When Zn$_3$In$_2$O$_6$ in P3m1 is calculated with PBE+D3(BJ), the formation energy per atom is -1.45 eV/atom.
We ran GGA-PBEsol on AlNi in R$\bar{3}$m and found that its formation energy per atom is -0.42 eV/atom. When AlNi (Pm-3m) is measured, the formation enthalpy is -0.609 eV/atom (298 K).
We ran PW91 on Ca$_3$HfCAs$_2$ in P$\bar{6}$m2 (remark: doubtful: it includes the strain energy of another functional's geometry) and found that its formation energy per atom is -0.53 eV/atom.
We ran revPBE on Ba3TaTi2O9 in P4/mmm (remark: doubtful: it includes the strain energy of another functional's geometry) and found that its formation energy per atom is -3.04 eV/atom.
When LuTl$_3$ in Pm$\bar{3}$m is calculated with PET-OMAD-S (machine-learned potential), the formation energy per atom is -0.19 eV/atom.
When PbCuO$_2$ in P4/mmm is calculated with MACE-MPA-0 (machine-learned potential), the formation energy per atom is -0.86 eV/atom.
We ran revTPSS on GaB$_3$P$_4$ in P$\bar{4}$3m and found that its formation energy per atom is -0.16 eV/atom.
We ran GGA-PBE on Cs$_6$Ba$_3$FeSb$_4$ in P6$_3$/mmc and found that its formation energy per atom is -0.39 eV/atom.
When WCu in Pmma is calculated with SevenNet-l3i5 (machine-learned potential), the formation energy per atom is 0.33 eV/atom.
When In$_4$GeO$_8$ in C2/m is calculated with SevenNet-l3i5+D3(BJ) (machine-learned potential), the formation energy per atom is -1.56 eV/atom.
When Mn$_6$PtGe$_2$O$_9$ in Fm$\bar{3}$m is calculated with PBE+U, the formation energy per atom is -1.75 eV/atom.
When BaCu$_2$Se$_2$ in I4/mmm is calculated with GGA-PBE, the formation energy per atom is -0.85 eV/atom.
We ran PBE+D3(BJ) on BaZnAsI in Pmm2 and found that its formation energy per atom is -0.81 eV/atom.
We ran LDA on Ga$_4$AlP$_2$Bi$_3$ in R3m and found that its formation energy per atom is -0.01 eV/atom.
We ran revPBE on magnesium niobate in P2/c (remark: doubtful: it includes the strain energy of another functional's geometry) and found that its formation energy per atom is -2.52 eV/atom. As measured, MgNb2O6 (Pbcn) has a formation enthalpy of -2576 kJ/mol (powder, DSC heat of reaction of MgO with Nb2O5).
When V2FeAu in P4/mmm is calculated with MACE-MPA-0 (machine-learned potential), the formation energy per atom is 0.03 eV/atom.
We ran r²SCAN on Sc$_3$C$_2$I in P$\bar{3}$m1 and found that its formation energy per atom is -0.93 eV/atom.
When TaSbO$_5$ in Cmcm is calculated with GGA-PBE, the formation energy per atom is -1.91 eV/atom.
When Mo$_2$Pt$_3$ in P$\bar{3}$m1 is calculated with MACE-MPA-0 (machine-learned potential), the formation energy per atom is 0.07 eV/atom.
We ran GGA-PBEsol on Ge7Se6Te in C2/m and found that its formation energy per atom is -0.22 eV/atom.
When ordered Na$_{0.5}$Li$_{0.5}$Pd$_3$ in C2/m is calculated with GGA-PBEsol, the formation energy per atom is -0.06 eV/atom.
When Ta$_6$FeNi in Pm$\bar{3}$ is calculated with SevenNet-l3i5 (machine-learned potential), the formation energy per atom is -0.03 eV/atom.
We ran r²SCAN on ScGaO3 in Cm (remark: doubtful: it includes the strain energy of another functional's geometry) and found that its formation energy per atom is -2.88 eV/atom.
We ran GGA-PBEsol on RbCu$_3$HfSe$_4$ in P$\bar{4}$3m and found that its formation energy per atom is -0.55 eV/atom.
When SnGeSb$_4$Te$_8$ in P2/m is calculated with GGA-PBE, the formation energy per atom is -0.02 eV/atom.
When PbCdSe2 in P-6m2 is calculated with MACE-MPA-0 (machine-learned potential) (remark: doubtful: it includes the strain energy of another functional's geometry), the formation energy per atom is -0.38 eV/atom.
We ran PET-OMAD-S (machine-learned potential) on ScBN$_2$ in P3m1 and found that its formation energy per atom is -0.84 eV/atom.
We ran LDA on Hf$_4$CN$_3$ in C2/m (relaxed from C2/m polymorph 2) (remark: doubtful: it includes the strain energy of another functional's geometry) and found that its formation energy per atom is -1.95 eV/atom.
We ran PET-OMat-S (machine-learned potential) on CoNiGeSi in P4mm and found that its formation energy per atom is -0.28 eV/atom.
When Pt$_3$NiTi$_2$Si$_2$ in Pm is calculated with GGA-PBE, the formation energy per atom is -0.71 eV/atom.
We ran PET-OMat-S (machine-learned potential) on GeIn$_2$S$_2$Te$_2$ in Imm2 and found that its formation energy per atom is -0.20 eV/atom.
We ran GGA-PBE on lithium sodium sulfate in P6$_3$ and found that its formation energy per atom is -1.85 eV/atom.